DFT results

[AM05] Zr2Co2Sn (Cmmm): calculated band gap = 0.00 eV
[HSE06] Co₂PdPtSi₂ (No. 99), +0.75% strain applied along the [110] axis (remark: without LO-TO splitting): highest zone-center phonon = 445 cm-1
[PBEsol] MgSe₃Te₂Zn₄ (No. 8) (remark: doubtful): mean electronic relative permittivity = 7.482, long-wavelength refractive index (mean over directions) = 2.735
[HSE06] CaFeCoP2 (I-4m2), on the lattice of BaFeCoP2: lowest optical phonon at the zone centre (negative if imaginary) = 53.30 cm⁻¹
[r2SCAN] hexagonal FeGe (P6/mmm): lattice constant a = 4.992 Å, lattice constant c = 4.122 Å, density = 7.194 g/cm³, mean distance to the nearest neighbour = 2.502 Å [observed: a = 5.002, c = 4.055 Å (hexagonal B35 (CoSn type))]
[PBEsol] ClLuO₄Sb₂ (No. 123), +2.4% biaxial strain parallel to (100) (remark: doubtful: two programs disagree under PBEsol): static dielectric constant = 45.7
[PBEsol] AgAlSSe (No. 9): static dielectric constant = 9.0
[HSE06] FeIr₃ (No. 123): volume = 13.8 Å³/atom
[PBEsol] AlB2-type B₂Ta (remark: doubtful: two programs disagree under PBEsol): resistivity at 300 K = 9.5 μΩ cm [observed: resistivity 37.4 μΩ cm (298 K, probably sintered sample)]
[r2SCAN] Ni₃Si₃Ti₂Zr (No. 156), +3% biaxial strain parallel to (0001): volume = 15.5 Å³/atom
[r2SCAN] O₆Sc₂SnZn (No. 146), +2% axial strain along [0001] at fixed cross-section: energy relative to the unstrained cell = 3.394 meV/atom, uniaxial stress, positive in tension = 4.613 GPa
[LDA] Nb3Si5As (C2): formation energy = -0.59 eV/atom
[r2SCAN+D3(BJ)-ATM] N₃O₄Si₂Y₃ (No. 119): calculated smallest direct gap = 2.768 eV
[PET-MAD-S 1.6+D3(BJ) (machine-learned potential)] AsBa₄BrSe₂ (No. 10): formation energy = -2.20 eV/atom
[HSE06] SrRuO3 (I4/mcm), +1% biaxial strain in the (110) plane: density of states within about 0.2 eV of the Fermi level = 0.133 states/eV per atom, spin polarisation near the Fermi level = -99.98 %, largest spin moment on one atom = 1.264 μB, energy relative to the unstrained cell = 0.405 meV/atom, mean in-plane stress, positive in tension = 3.739 GPa [observed: unstrained SrRuO3 (perovskite, Pnma): ordered moment 1.4 μB (for Ru, neutron diffraction)]
[LDA] cubic CTa, [001], [110] shear strain component = +0.75%: density of states within about 0.2 eV of the Fermi level = 0.308 states/eV per atom, mean Fermi velocity = 9.546 10⁵ m/s, Drude plasma energy (mean over directions) = 8.328 eV, resistivity times mean free path, ρλ (mean over directions) = 6.894 10⁻¹⁶ Ω m², energy relative to the unstrained cell = 0.377 meV/atom, shear stress = 1.498 GPa [observed: unstrained CTa (Fm-3m): plasma energy 7.9 eV (fit to optical phase data)]
[EAM (force field)] Al₂Co₃W (No. 123) (remark: doubtful: it relaxed to a cell whose proportions differ from the given one's by over 8%; without LO-TO splitting): highest zone-center phonon = 291 cm-1
[GFN1-xTB (tight binding)] AsIn₅P₃Sb (No. 8), +0.75% biaxial strain parallel to (001): volume = 28.3 Å³/atom
[PBEsol] NiPt₇ (No. 225), +2% biaxial strain parallel to (001) (remark: without LO-TO splitting): highest zone-center phonon = 207 cm-1
[LDA] VCr2 (Fd-3m): formation energy = 0.05 eV/atom
[r2SCAN+D3(BJ)+SOC] As₄Cd₃HgSb₄ (No. 160), +4.5% biaxial strain parallel to (0001): density of states within about 0.4 eV of the Fermi level = 0.387 states/eV per atom, mean in-plane stress, positive in tension = 3.256 GPa
[TPSSh] Al₂As₂InN (No. 119), +1% biaxial strain parallel to (001): calculated band gap = 0.35 eV
[LAK] AuTi₄Zn (No. 123), in the Ti₄NiZn lattice: density of states within about 0.2 eV of the Fermi level = 0.533 states/eV per atom
[BLYP] BaSrAg2S2Se (Cm) (remark: doubtful: it includes the strain energy of another functional's geometry): energy of mixing from Ba2Ag2S2Se and Sr2Ag2S2Se in the C2/m structure = 5.410 meV/atom